First-principles data

In experiments on CuBiSCl2 (Cmcm), the optical gap is 1.25 eV (at an unstated temperature, by diffuse reflectance, on a polycrystalline sample). We ran PBE+D3(BJ) on CuBiSCl2 [Cmcm] and found that its computed widest DOS gap near the Fermi level EF is 0.684 eV and its computed energy gap between occupied and unoccupied states is 0.684 eV.
Measurements on WSe2 (P63/mmc) find a band gap of 1.3 eV (2H, time-resolved ARPES). When 2H-WSe2 [P63/mmc] is calculated with DFT-LDA, the computed widest DOS gap near the Fermi level EF is 0.819 eV and the computed energy gap between occupied and unoccupied states is 0.819 eV.
Measurements on SiO2 (P42/mnm) find an optical gap of 8.75 eV (single crystal, 290 K, optical absorption threshold). When stishovite (SiO2) [P42/mnm] is calculated with PBEsol+D3(BJ), the computed widest DOS gap near the Fermi level EF is 5.028 eV and the computed energy gap between occupied and unoccupied states is 5.028 eV.
We ran GGA-PBEsol on a neutral Cs monovacancy (site 2 of 2) in Cs6AuCuO2 [P-6m2, #187] (30-atom supercell) and found that its computed widest DOS gap near the Fermi level EF is 1.527 eV and its computed energy gap between occupied and unoccupied states is 0.045 eV.
We ran GGA-PBEsol on neutral F at an interstitial site in phenacite-type Ge3N4 (28-atom supercell) (remark: doubtful: the moment doesn't fit the electron count, so bands are partly filled on this k-mesh) and found that its computed widest DOS gap near the Fermi level EF is 1.993 eV and its computed energy gap between occupied and unoccupied states is 0.000 eV.
When substitutional Pb on the Sn site in Sr2HfSnO6 [I4/m, #87] (1-in-4 replacement) is calculated with DFT-LDA, the computed widest DOS gap near the Fermi level EF is 2.789 eV and the computed energy gap between occupied and unoccupied states is 2.789 eV.
When substitutional Si on the As site in CuAu-ordered Al0.5In0.5As [P-4m2, #115] (25% Si-doped) is calculated with r2SCAN+D3(BJ), the computed widest DOS gap near the Fermi level EF is 0.481 eV and the computed energy gap between occupied and unoccupied states is 0.000 eV.
Experimentally, Li3PO4 (Pnma) has an optical gap of 8.37 eV (single crystal, 78 K, optical absorption edge at K = 100 cm-1). When β-Li3PO4 is calculated with LAK, the computed widest DOS gap near the Fermi level EF is 6.570 eV and the computed energy gap between occupied and unoccupied states is 6.570 eV.
We ran GGA-PBEsol on ordered Cd0.5Zn0.5Te [P-4m2, #115] and found that its computed widest DOS gap near the Fermi level EF is 0.829 eV and its computed energy gap between occupied and unoccupied states is 0.829 eV.
In the lab, Ga2O3 (C2/m) shows a band gap of 4.6 eV (β). We ran HSE06@PBE on β-Ga2O3 and found that its computed widest DOS gap near the Fermi level EF is 4.021 eV and its computed energy gap between occupied and unoccupied states is 4.021 eV.
We ran DFT-LDA on neutral Li at an interstitial site in Sn3PtSe8 [P2/m, #10] (24-atom supercell) and found that its computed widest DOS gap near the Fermi level EF is 0.263 eV and its computed energy gap between occupied and unoccupied states is 0.000 eV.
We ran DFT-LDA on substitutional Y on the Zr site in ordered Hf0.5Zr0.5O2 [P-4m2, #115] (1-in-4 replacement) and found that its computed widest DOS gap near the Fermi level EF is 4.249 eV and its computed energy gap between occupied and unoccupied states is 0.000 eV.
We ran r2SCAN meta-GGA on Cd4SeTe3 [R3m] and found that its computed widest DOS gap near the Fermi level EF is 0.783 eV and its computed energy gap between occupied and unoccupied states is 0.783 eV.
In experiments on InGaZnO4 (R-3m), the band gap is 3.5 eV (single crystal). We ran HSEsol on InGaZnO4 [R3m, #160] and found that its computed widest DOS gap near the Fermi level EF is 2.918 eV and its computed energy gap between occupied and unoccupied states is 2.918 eV.
We ran revPBE on substitutional C on the N site (next to 1 Ge and 2 Si) in ordered Ge1.5Si1.5N4 [P-6, #174] (1-in-24 replacement) and found that its computed widest DOS gap near the Fermi level EF is 2.042 eV and its computed energy gap between occupied and unoccupied states is 0.784 eV.
When Tl3VSe4 [I-43m, #217] is calculated with revPBE, the computed widest DOS gap near the Fermi level EF is 1.576 eV and the computed energy gap between occupied and unoccupied states is 1.576 eV.
When Mg2BeCd2Te5 [Cm] is calculated with HSE06@PBE, the computed widest DOS gap near the Fermi level EF is 2.160 eV and the computed energy gap between occupied and unoccupied states is 2.160 eV.
We ran HSE06@PBE on In2GaAlO6 [P-6m2] and found that its computed widest DOS gap near the Fermi level EF is 3.751 eV and its computed energy gap between occupied and unoccupied states is 3.751 eV.
We ran HSE06@PBE on Ga2S2Te [I41md, #109] and found that its computed widest DOS gap near the Fermi level EF is 2.863 eV and its computed energy gap between occupied and unoccupied states is 2.863 eV.
When a neutral Ga-on-In antisite in ordered In0.25Ga0.75Te0.25Se0.75 [P3m1, #156] (biaxially strained by -0.75% in the (0001) plane (ordered-cell indices), supercell of 32 atoms) is calculated with r2SCAN+D4, the computed widest DOS gap near the Fermi level EF is 0.941 eV and the computed energy gap between occupied and unoccupied states is 0.941 eV.
In the lab, ZrO2 (phase not stated) shows a band gap of 5.8 eV (gate oxide). We ran HSE06@PBE on polar orthorhombic ZrO2 and found that its computed widest DOS gap near the Fermi level EF is 5.930 eV and its computed energy gap between occupied and unoccupied states is 5.930 eV.
When 2H-MoS2 [P63/mmc] (under +1.5% of biaxial strain in the (0001) plane) is calculated with vdW-DF2 (remark: doubtful: it relaxed to a cell whose proportions differ from the given one's by over 8%), the computed widest DOS gap near the Fermi level EF is 1.058 eV and the computed energy gap between occupied and unoccupied states is 1.058 eV.
When undoped HfO2 (monoclinic, P21/c) is measured, the band gap is 5.8 eV. When a neutral O monovacancy (4-fold site) in monoclinic HfO2 [P21/c, #14] (24-atom supercell) is calculated with WC, the computed widest DOS gap near the Fermi level EF is 2.100 eV and the computed energy gap between occupied and unoccupied states is 1.273 eV.
When a neutral Ga-on-As antisite (next to 1 Al and 3 Ga) in Ga2AlAs3 [P3m1, #156] (in-plane biaxial strain of +3%, (0001) orientation (pseudocubic {111}), 24-atom simulation cell) is calculated with HSE06 hybrid DFT (remark: doubtful: the moment doesn't fit the electron count, so bands are partly filled on this k-mesh), the computed widest DOS gap near the Fermi level EF is 0.234 eV, the computed energy gap between occupied and unoccupied states is 0.000 eV, the total spin moment ms of the cell is 0.998 μB and the max. atomic spin moment ms is 0.156 μB.
We ran DFT-LDA on LiAg3Cl4 [P-43m, #215] and found that its computed widest DOS gap near the Fermi level EF is 1.659 eV and its computed energy gap between occupied and unoccupied states is 1.659 eV.
Experimentally, Ga0.25Al0.75N (alloy, P63mc) has a band gap of 5.2 eV (film, doped, 295 K, photoluminescence). We ran r2SCAN meta-GGA on substitutional O on the N site (site 2 of 4) in ordered Ga0.25Al0.75N [Pm, #6] (1-in-16 replacement) and found that its computed widest DOS gap near the Fermi level EF is 2.785 eV and its computed energy gap between occupied and unoccupied states is 0.180 eV.
We ran HSE06@PBE on neutral O at an interstitial site in ordered Al0.75In0.25N [Pm-3m, #221] (32-atom supercell) and found that its computed widest DOS gap near the Fermi level EF is 3.671 eV and its computed energy gap between occupied and unoccupied states is 3.671 eV.
When Al3AsSb2 [P3m1] is calculated with HSE06 hybrid DFT, the computed widest DOS gap near the Fermi level EF is 0.955 eV and the computed energy gap between occupied and unoccupied states is 0.955 eV.
We ran HSE06@PBE on monoclinic LaTaO4 and found that its computed widest DOS gap near the Fermi level EF is 5.333 eV and its computed energy gap between occupied and unoccupied states is 5.333 eV.
In the lab, GaAs (cubic, F-43m) shows a band gap of 1.4 eV (298 K). When GaAs [P3m1, #156] is calculated with PBEsol0, the computed widest DOS gap near the Fermi level EF is 2.129 eV and the computed energy gap between occupied and unoccupied states is 2.129 eV.
Experimentally, undoped CdSiO3 (P21/c) has a band gap of 5.1 eV (powder, 10 K, synchrotron UV-VUV luminescence excitation edge). When substitutional Zn on the Cd site in CdSiO3 [R32, #155] (1-in-8 replacement) is calculated with AM05, the computed widest DOS gap near the Fermi level EF is 1.581 eV and the computed energy gap between occupied and unoccupied states is 1.581 eV.
When YScIn2N4 [R3m, #160] is calculated with DFT-LDA, the computed widest DOS gap near the Fermi level EF is 0.994 eV and the computed energy gap between occupied and unoccupied states is 0.994 eV.